First-principles data

Al3As3InSb [R3m] by MACE-MPA-0 (machine-learned potential) → bulk modulus K 62 GPa
BrN2ScV2 [P-6m2] by DFT (PBE) → bulk modulus K 147 GPa
Cd4Te3Se [P-43m] by PET-OMAD-S (machine-learned potential) → bulk modulus K 43 GPa
Al3Ga2N6Sc [C2/m] by DFT (PBE) → bulk modulus K 224 GPa
Cl2ILi3 [I4/mmm] by PBEsol+D3(BJ) → bulk modulus K 32 GPa
C10GeSi8Sn [C222] by GFN1-xTB (tight binding) → bulk modulus K 196 GPa
GeO8SnTi2 [P-1] by MACE-MPA-0 (machine-learned potential) → bulk modulus K 193 GPa
CrMo3N4 [P-6m2] by DFT (PBE) (remark: doubtful) → bulk modulus K 346 GPa
Hg3Zn3STe5 [P3m1] by DFT-LDA → bulk modulus K 52 GPa
Ca3MgSi2 [Pn-3m] by DFT (PBE) → bulk modulus K 39 GPa
Na2NbO6Ta [P4/m] by MACE-MPA-0 (machine-learned potential) → bulk modulus K 132 GPa
3C-carborundum by DFT (PBEsol) → bulk modulus K 223 GPa; vs measured: bulk modulus 225 GPa (zinc blende (3C, beta), quoted earlier experiment)
AlInLi2O16W4 [C2] by PET-OMat-S (machine-learned potential) → bulk modulus K 121 GPa
Ga3In2P5 [Cm] by PET-MAD-S 1.6 (machine-learned potential) → bulk modulus K 72 GPa
Hf3ZrAl12 [Amm2] by SevenNet-0 (machine-learned potential) → bulk modulus K 102 GPa
HfWCN [P31m] by PET-OMAD-S (machine-learned potential) → bulk modulus K 284 GPa